First-principles data

Ga₂NAs (P3m1, #156) by r²SCAN → cell volume per atom 16.7 Å3/atom
TaV₂B₆ (R3̄m, #166) by rev-vdW-DF2 → cell volume per atom 8.3 Å3/atom
dhcp Co (P6₃/mmc, #194) by MEAM (force field) → cell volume per atom 11.1 Å3/atom [expt.: Co (Fm-3m): volume 11.13 Å³/atom (291 K, diffraction)]
Li₄As₃PSe₈ (Cm, #8) by PET-OMat-S (machine-learned potential) → cell volume per atom 22.4 Å3/atom
zinc-blende GaP (F4̄3m, #216) by GFN1-xTB (tight binding) → cell volume per atom 22.6 Å3/atom [expt.: volume 20.24 Å³/atom (diffraction)]
BaSrMn2O6 (P-6m2) by PBEsol (remark: not the ground state) → cell volume per atom 12.9 Å3/atom
NbMo₂ (Fmmm, #69) by PBE → cell volume per atom 16.6 Å3/atom
SnGe₃TeSe₃ (Pm, #6) by rVV10 → cell volume per atom 27.4 Å3/atom
Sc₂AlGaO₆ (R3, #146) by MACE-MPA-0 (machine-learned potential) → cell volume per atom 10.7 Å3/atom
CuAu-type MgIn by PBE → cell volume per atom 23.3 Å3/atom [expt.: volume 23.03 Å³/atom (diffraction)]
Sn₂S₃Te (Pmc2₁, #26) by PBE+D3(BJ) → cell volume per atom 25.0 Å3/atom
Ba₂F₂ICl (P4mm, #99) by PBEsol → cell volume per atom 26.4 Å3/atom
SrAg2As2 (P4/nmm) by PET-OMat-S (machine-learned potential) → cell volume per atom 22.7 Å3/atom
WTiO₄ (I4̄m2, #119) by CHGNet 0.3.0 (machine-learned potential) (remark: doubtful: it relaxed to a cell whose proportions differ from the given one's by over 8%) → cell volume per atom 12.7 Å3/atom
ZnS (Imm2, #44) by PBE → cell volume per atom 20.2 Å3/atom [expt.: ZnS (4-layer polytype, P63mc): volume 19.81 Å³/atom (diffraction)]
ScInGa₂Al₄P₈ (Pm, #6) by GFN1-xTB (tight binding) → cell volume per atom 22.0 Å3/atom